First-principles data

At the rev-vdW-DF2 level, CuSn5O6 (P4mm) (+1.2% biaxial strain in the (001) plane) shows a strain along the (001) plane normal of -1.105 %.

According to PBE, NbO₅Ta (No. 1) (P1 site ordering, fraction of unlike pairs = 33%) has a formation energy from the elements of -2.8 eV atom⁻¹.

According to optB88-vdW, O₅Rb₂Sn₂ (No. 123) has a formation energy from the elements of -1.6 eV atom⁻¹.

According to PBE+U, Zn2V2CrO8 (Cmce) has an a-axis lattice constant of 6.004 Å, a unit-cell parameter b of 11.83 Å and a c-axis lattice parameter of 8.456 Å.

According to LDA, a 2D slab of SeTeW (uniaxial strain εxx = +2.25%, x ∥ shortest lattice vector) has an energy difference ΔE with respect to the unstrained lattice of 5.391 meV/atom and a uniaxial stress as force per unit width (positive for tension) of 2.342 N/m.

As measured, unstrained CSi (3C (zinc blende), F-43m) has a highest zone-centre phonon of 797.5 cm⁻¹ (292 K, FTIR reflectance). According to EDIP (force field), 2H-CSi (No. 186) (ε_biax = +1.5% in the (0001) plane, all other strains zero) (remark: without LO-TO splitting) has a highest optical phonon frequency at Γ of 1087 cm-1.

At the AM05 level, MgCd2SSe2 (Imm2) shows an average volume per atom of 27 Å³ per atom.

According to r²SCAN+D3(BJ), a 2D slab of Bi₂SeTe₂ (strained +2% along both in-plane axes) has a calculated minimum direct energy gap of 1.361 eV.

At the PET-OMAD-S (machine-learned potential) level, PdSi (Fm-3m) shows a total energy with respect to the P213 structure of 316.1 meV/atom.

At the PBE level, Hf₂Si₄TaTi (No. 47) (remark: doubtful: it includes the strain energy of another functional's geometry) shows a formation energy from the elements of -0.4 eV atom⁻¹.

At the PET-MAD-S 1.6 (machine-learned potential) level, zinc-blende Si₀.₅Sn₀.₅ shows a formation energy from the elements of 0.2 eV atom⁻¹.

According to EAM (force field), Al₃Ti (No. 12) has an average volume per atom of 16 Å³ per atom.

According to PBE+D3(BJ), AgLaSeTe (No. 160) has a formation energy from the elements of -1.1 eV atom⁻¹.

According to HSE06, a 2D slab of I₂NbS has an ionization energy of 5.9 eV.

At the r2SCAN level, ordered In₀.₇₅Ga₀.₂₅As (No. 160) ((0001) in-plane biaxial strain of -0.8%) shows a strain along the (0001) plane normal of 0.448 %.

According to LDA, CaHf₂O₅ (No. 63) ((001) in-plane biaxial strain of +1.5%) (remark: doubtful) has a reciprocal of the direction-averaged inverse hole effective mass of 1.336 mₑ.

At the PBEsol level, IrPtNi6Si8 (Pm) (+1.2% biaxial strain in the (001) plane) shows a density of electronic states g(E) within roughly 0.4 eV on either side of the Fermi level of 0.278 states/eV per atom, an energy difference ΔE with respect to the unstrained lattice of 3.346 meV/atom and a half-trace of the in-plane stress tensor (compression negative) of 3.497 GPa.

According to PET-MAD-S 1.6 (machine-learned potential), AlB₄Sb₅ (No. 160) has a formation energy from the elements of 0.3 eV atom⁻¹.

According to SevenNet-0 (machine-learned potential), FeNi₂Pt (No. 25) (ε_biax = -4.5% in the (001) plane, all other strains zero) has an energy difference ΔE with respect to the unstrained lattice of 70.87 meV/atom and a half-trace of the in-plane stress tensor (compression negative) of -22.65 GPa.

According to r2SCAN, Cu3AsSe2S2 (Cmm2) has an average volume per atom of 20 Å³ per atom.

At the r2SCAN level, TiTaAlC (P-3m1) (P-3m1 order with 0% unlike pairs) shows an average volume per atom of 14 Å³ per atom.

At the LAK level, Ta2Cr3NbC6 (Pmmm) (-0.75% uniaxial strain along [010]) shows a net spin moment of 0.6 μB/atom.

According to MACE-MPA-0+D3(BJ) (machine-learned potential), AlCu₂O₄Sc (No. 12) has a bulk modulus B0 of 155 GPa.

At the PBEsol level, orthorhombic Ca₂Si (No. 62) ([010] axis strained uniaxially by -1%) shows a frequency of the lowest Γ-point optical mode (negative values denote imaginary frequencies) of 94.94 cm-1.